{"formula": "C26H17F2NO4", "sg": "P-1", "case": "at 4 GPa", "xc": "HISS", "calculated band gap Eg [eV]": 3.81}
{"formula": "C20H46N2O2Zn2", "sg": "P-1", "xc": "DD-PBE0", "calculated band gap Eg [eV]": 7.13}
{"formula": "vacancy-ordered double perovskite Cs2TeBr6", "xc": "DD-PBE0", "calculated band gap Eg [eV]": 3.43, "measured": "optical gap 2.68 eV (powder, UV-visible absorption)"}
{"formula": "NbInCN", "sg": "P-6m2", "xc": "rVV10", "calculated band gap Eg [eV]": 0.00}
{"formula": "Ta2Cr", "sg": "I4/mmm", "xc": "PBEsol+DMFT", "calculated band gap Eg [eV]": 0.00}
{"formula": "Cd3SeTe2", "sg": "Immm", "xc": "HSE06 hybrid DFT", "calculated band gap Eg [eV]": 0.00}
{"formula": "PH4Br", "sg": "P4/nmm", "xc": "HSE06+D3", "calculated band gap Eg [eV]": 5.30}
{"formula": "Ir8ReMn", "sg": "P4/m", "case": "parallel spins", "xc": "HSE06 hybrid DFT", "calculated band gap Eg [eV]": 0.00}